K2MgWO2(PO4)2 (P1): calculated and measured properties

Volume: lab: 14.05 Å³/atom (293 K, diffraction) | calculated: DFT (r2SCAN) 14.13 Å³/atom